DFT results

| formula | symmetry | system | method | result | measured |
|---|---|---|---|---|---|
| GeHf<sub>2</sub>Ir | P2<sub>1</sub>/m, monoclinic | - | r²SCAN | crystallographic density D<sub>x</sub> 13.77 g/cm3; energy above the lowest-energy combination of other phases 18 meV/atom; energy of cohesion 6.81 eV/atom; electronic density of states at the Fermi level N(E<sub>F</sub>) 0.66 per eV per atom | - |
| HfRhSn | F-43m, cubic | - | r²SCAN | crystallographic density D<sub>x</sub> 10.62 g/cm3; energy above the lowest-energy combination of other phases 24 meV/atom; energy of cohesion 5.77 eV/atom; electronic density of states at the Fermi level N(E<sub>F</sub>) 1.19 per eV per atom | - |
| BaNb<sub>7</sub>O<sub>9</sub> | P4/mmm, tetragonal | - | r²SCAN | formation energy from the elements -2.52 eV/atom | - |
| F<sub>3</sub>Mn<sub>2</sub> | P-3m1, trigonal | - | r2SCAN+U | maximum local moment m<sub>max</sub> 4.28 Bohr magnetons; volume magnetization μ<sub>0M</sub> 0.00 T; magnetic energy difference ΔE = E<sub>other</sub> − E<sub>FM</sub> (lowest-energy other order) -33 meV per magnetic atom | - |
| Ba3TiS5 | I4/mcm | - | r2SCAN+rVV10 | cell volume per atom 27.3 Å³ per atom | volume = 27.40 Å³/atom (diffraction) |
| rhombohedral MoS<sub>2</sub> | - | - | r2SCAN+rVV10 | cell volume per atom 18.0 Å³ per atom | volume = 17.68 Å³/atom (diffraction) |
| Cl<sub>6</sub>ReV | Pnnm, orthorhombic | - | r2SCAN+U | maximum local moment m<sub>max</sub> 2.53 Bohr magnetons; volume magnetization μ<sub>0M</sub> 0.32 T | - |
| Ag2CdHfTe4 | P-42m | - | r2SCAN+rVV10 | crystallographic density D<sub>x</sub> 6.28 g/cm3; energy of cohesion 3.52 eV/atom | - |
| CsF<sub>6</sub>HfNa | Amm2, orthorhombic | - | HSE | cell volume per atom 18.6 Å³ per atom | - |
| elpasolite Cs<sub>2</sub>F<sub>6</sub>KY | - | - | HSE | calculated E<sub>g</sub>^dir 8.91 eV | - |
| IrLi<sub>2</sub>Si<sub>3</sub> | P6<sub>3</sub>/mmc, hexagonal | - | r²SCAN | magnetic moment per atom 0.00 μB/atom | - |
| NaPSe<sub>5</sub>Th<sub>3</sub> | Pmn2<sub>1</sub>, orthorhombic | - | HSE | calculated E<sub>g</sub>^dir 0.62 eV | - |
| CrV2I6 | C2/m | - | HSE | calculated E<sub>g</sub>^dir 2.06 eV | - |
| BiClF<sub>6</sub>K | Cm, monoclinic | start: HSE06 | GW (G0W0 from HSE06) | calculated E<sub>g</sub> 6.07 eV | - |
| Mn<sub>2</sub>O<sub>5</sub>V | C2/c, monoclinic | - | r2SCAN+U | energy above the lowest-energy combination of other phases 33 meV/atom | - |
| F<sub>4</sub>Np | I422, tetragonal | - | r²SCAN | magnetic moment per atom 0.60 μB/atom | - |
| Ge<sub>3</sub>Hf<sub>5</sub> | P6<sub>3</sub>/mcm, hexagonal | - | r²SCAN | cell volume per atom 19.0 Å³ per atom | - |
| I<sub>2</sub>Pt | P-1, triclinic | - | r2SCAN+rVV10 | formation energy from the elements -0.12 eV/atom | I2Pt (phase not stated): formation enthalpy = -17 kJ/mol (298.15 K) |
| ClFeH<sub>2</sub>O<sub>2</sub> | P-42<sub>1</sub>m, tetragonal | - | a study of an altermagnet's splitting in HSE06 (with r2SCAN's k-mesh correction) | HSE06 mean altermagnetic band splitting 0.048 eV | - |
| CrF<sub>6</sub>KMg | R3m, rhombohedral | - | r2SCAN+U | cell volume per atom 13.3 Å³ per atom | - |
| KMgZr2F11 | P1 | - | r²SCAN | calculated E<sub>g</sub>^dir 7.10 eV | - |
| Ba2OICl | C2/m | - | r2SCAN+rVV10 | crystallographic density D<sub>x</sub> 4.71 g/cm3; energy above the lowest-energy combination of other phases 10 meV/atom; energy of cohesion 4.76 eV/atom | - |
| CNTa<sub>2</sub> | R-3m, rhombohedral | compare: mixture | GGA-PBEsol | volume calculated with the PBEsol functional 10.80 Å³ per atom; formation energy calculated with the PBEsol functional -0.911 eV/atom | - |
| KU2O6 | Fm-3m | - | r2SCAN+U | formation energy from the elements -3.16 eV/atom | - |
| Cs3ZnF5 | P-43m | - | HSE | calculated E<sub>g</sub>^dir 6.18 eV | - |
| LaBi3O4Te2 | P-1 | - | r2SCAN+D4 | magnetic moment per atom 0.00 μB/atom | - |
| CmWO3N | P-1 | - | r2SCAN+rVV10 | formation energy from the elements -2.49 eV/atom | - |
| Se8IBr | P1 | - | rev-vdW-DF2 | calculated E<sub>g</sub> 0.91 eV | - |
| C<sub>2</sub>KN<sub>3</sub> | Cm, monoclinic | - | r2SCAN+rVV10 | cell volume per atom 12.8 Å³ per atom | C2KN3 (P21/c): volume = 17.37 Å³/atom (diffraction) |
| CdThBr6 | R3 | - | r2SCAN+D4 | crystallographic density D<sub>x</sub> 4.92 g/cm3 | - |
| NbOs<sub>2</sub>Re | Cmcm, orthorhombic | - | r²SCAN | magnetic moment per atom 0.00 μB/atom | - |
| BaGe<sub>2</sub>IrP | I4mm, tetragonal | - | r²SCAN | crystallographic density D<sub>x</sub> 8.19 g/cm3; energy above the lowest-energy combination of other phases 51 meV/atom; energy of cohesion 4.72 eV/atom; electronic density of states at the Fermi level N(E<sub>F</sub>) 0.29 per eV per atom | - |